Computed values

Ti-Rh-Pd-Ag compound TiRhPdAg (#47), at the lattice parameters of ZrRhPdAg / HSE12 / lowest optical phonon at the zone centre (negative if imaginary) -113.0 cm⁻¹
ordered In₀.₂₅Ga₀.₇₅P (#6), under 1.5 GPa pressure / hybrid DFT (HSE06) (remark: without LO-TO splitting) / highest zone-center phonon frequency 395 cm-1
CsRb2KS2 (P-4m2), +3.6% uniaxial strain along [100] / DFT (r2SCAN) / lattice constant c 7.741 Å / density 2.824 g/cm³ / mean distance to the nearest neighbour 3.327 Å / shortest distance from K to its first shell of neighbours 3.269 Å / longest distance from K to its first shell of neighbours 3.389 Å / mean transverse strain -1.161 %
TeO₂ (#19) / DFT (PBEsol) / lattice constant b 4.941 Å / lattice constant c 8.565 Å / density 5.834 g/cm³ / mean distance to the nearest neighbour 1.894 Å; vs observed: a = 4.351, b = 4.898, c = 8.576 Å (diffraction, on the paper's own axes); TeO2 (phase not stated): density 5.91 g/cm³ (one of two forms listed, form not named)